DFT results

compound & observed & theory & average volume per atom [Å3/atom] \\
\hline
antifluorite K$_2$O & volume = 22.22 Å³/atom (diffraction) & MACE-MPA-0 (a learned potential that was trained on PBE), at its own relaxed structure and not DFT's & 23.0 \\